DFT results

Mg4S2SeTe (P3m1, no. 156), (11-20) slab, film 6.3 angstroms in thickness
functional: PBE
electron affinity: 3.20 eV

Pt2Hf2Se7S, sheet
functional: HSE06
remark: doubtful
electron affinity: 4.43 eV

zinc-blende InSb, (110) slab, film 18.8 angstroms in thickness
functional: r2SCAN
electron affinity: 4.21 eV
measured: electron affinity = 4.59 eV (single crystal, (110) face, photoelectric threshold minus gap)

InSe, sheet
functional: LDA
electron affinity: 4.81 eV

Mg2CaSb2 (P-3m1, no. 164), (0001) slab, film 7.5 angstroms in thickness
functional: PBE
electron affinity: 2.21 eV

Si2N2O (Cmc21), (110) surface, 9.4 Å film
functional: PBE0@PBE
electron affinity: 2.17 eV

InN (F-43m), (110) surface, 7.1 Å film
functional: PBE+D3(BJ)
electron affinity: 4.60 eV
measured: InN (P63mc): electron affinity = 5.8 eV (approximate)

α-quartz BeF2, (0001) slab, film 10.6 angstroms in thickness
functional: PBE+D3
electron affinity: 2.49 eV

AlInCu2O4 (P-3m1, no. 164), (10-10) slab, film 8.1 angstroms in thickness
functional: PBE
electron affinity: 4.51 eV

HgAg2SiTe4 (I-42m, no. 121), (100) slab, film 12.4 angstroms in thickness
functional: LDA
electron affinity: 4.71 eV

CdMgSTe (P3m1), (11-20) surface, 6.5 Å film
functional: HSE06@PBE
electron affinity: 3.45 eV

monoclinic Ag2CO3, (001) slab, film 14.8 angstroms in thickness
functional: rSCAN
electron affinity: 5.45 eV

TiSiO4 (C2/m, no. 12), (100) slab, film 8.9 angstroms in thickness
functional: PBEsol
electron affinity: 4.36 eV

GaIn2As3 (I-4m2, no. 119), (100) slab, film 4.2 angstroms in thickness
functional: rev-vdW-DF2
electron affinity: 4.02 eV

ordered Mg0.5Cd0.5S (P3m1, no. 156), (11-20) slab, film 8.2 angstroms in thickness
functional: PBE
electron affinity: 3.88 eV

YTaO4 (I-4m2), (100) surface, 6.0 Å film
functional: revPBE
electron affinity: 3.55 eV

InScLi2O4 (I-4m2, no. 119), (100) slab, film 4.2 angstroms in thickness
functional: r2SCAN
electron affinity: 2.51 eV

CdPbSeTe (P3m1), (11-20) surface, 9.2 Å film
functional: LAK
electron affinity: 3.24 eV

SnS2 (Fd-3m, no. 227), (001) slab, film 10.4 angstroms in thickness
functional: PBEsol
electron affinity: 5.14 eV
measured: SnS2 (2H polytype, hexagonal layered, P-3m1): electron affinity = 4.16 eV (single crystal, (001) face, 300 K, IPES and XPS secondary electron cut-off)

GaAl2P3 (Imm2), (010) surface, 17.4 Å film
functional: PW91
electron affinity: 4.37 eV

β-CsCl, (110) slab, film 12.2 angstroms in thickness
functional: r2SCAN+rVV10
electron affinity: 0.89 eV

TiPBr (P3m1, no. 156), sheet, N = 2 layers
functional: LDA
remark: doubtful
electron affinity: 4.38 eV

GaSBr (Pmmn, no. 59), sheet, number of layers: 1
functional: MS2
electron affinity: 4.83 eV

BiNbLi2O6 (R-3, no. 148), (11-20) slab, film 10.5 angstroms in thickness
functional: PBE
electron affinity: 6.33 eV

rock-salt MgS (Fm-3m, no. 225), (001) slab, film 12.9 angstroms in thickness
functional: LDA
electron affinity: 3.35 eV

LuCsS2 (P63/mmc, no. 194), (11-20) slab, film 5.9 angstroms in thickness
functional: PBEsol+D3
electron affinity: 1.73 eV

ordered GaTe0.5Se0.5 (P-3m1, no. 164), sheet, N = 2 layers
functional: r2SCAN+D3(BJ)
electron affinity: 4.11 eV

ordered GeS0.25Se0.75 (Pmc21, no. 26), sheet, number of layers: 1
functional: HSE06@PBE
electron affinity: 3.09 eV

Mg2SnBr6 (C2/m), sheet, 1 layer
functional: PBE+D3(BJ)
electron affinity: 3.41 eV

CuCl, (110) film, about 9 Å thick, with Br for the outermost Cl
functional: MS2
electron affinity: 3.92 eV

ordered Mg0.5Zn0.5I2 (P2/m, no. 10), sheet, number of layers: 1
functional: vdW-DF-C09
electron affinity: 4.07 eV

In3GaSe4 (Cm), sheet, 1 layer
functional: revPBE+D3(BJ)
remark: doubtful
electron affinity: 4.35 eV